Calculated properties

Calculations on Al4Y [Imma] with DFT-r2SCAN yield a cell volume per atom of 18.9 A^3/atom. Calculations on HgMg2Se3 [Cc] with r2SCAN+rVV10 yield a cell volume per atom of 26.9 A^3/atom. With r2SCAN+rVV10, we obtain for Ca2LiIBr2ClF [P1] a cell volume per atom of 27.9 A^3/atom. Calculations on RhMnTe [F-43m] with DFT-r2SCAN yield a cell volume per atom of 19.3 A^3/atom. With rev-vdW-DF2, we obtain for InS [C2/m] a cell volume per atom of 26.3 A^3/atom. When InS (Pnnm) is measured, the volume is 23.29 Å³/atom (diffraction). With DFT-r2SCAN, we obtain for NbTi5N4 [Pmmm] a cell volume per atom of 11.5 A^3/atom. With DFT-r2SCAN, we obtain for Pd2W [Immm] a cell volume per atom of 14.8 A^3/atom. Calculations on Ga3NiScCa [I-4m2] with DFT-r2SCAN yield a cell volume per atom of 19.4 A^3/atom. With r2SCAN+U+rVV10, we obtain for Cr4O5F2 [C222_1] a cell volume per atom of 10.2 A^3/atom. With DFT-r2SCAN, we obtain for Ca3Pd2C12 [P6/mmm] a cell volume per atom of 12.3 A^3/atom. With r2SCAN+rVV10, we obtain for PtTb6CaI12 [R-3] a cell volume per atom of 37.2 A^3/atom. With r2SCAN+rVV10, we obtain for Sn4Mg4Cu11SbTe20 [I-42m] a cell volume per atom of 29.1 A^3/atom. Calculations on ZnBe9Pd2 [P-4m2] with DFT-r2SCAN yield a cell volume per atom of 9.3 A^3/atom. Calculations on Bi2O3 [Pa-3] with DFT-r2SCAN yield a cell volume per atom of 18.2 A^3/atom. In experiments on Bi2O3 (P-421c), the volume is 16.88 Å³/atom (diffraction). Calculations on AlGaN2 [Pna2_1] with DFT-HSE06 yield a cell volume per atom of 10.9 A^3/atom. Calculations on NbSnO4 [Cmmm] with r2SCAN+rVV10 yield a cell volume per atom of 12.0 A^3/atom.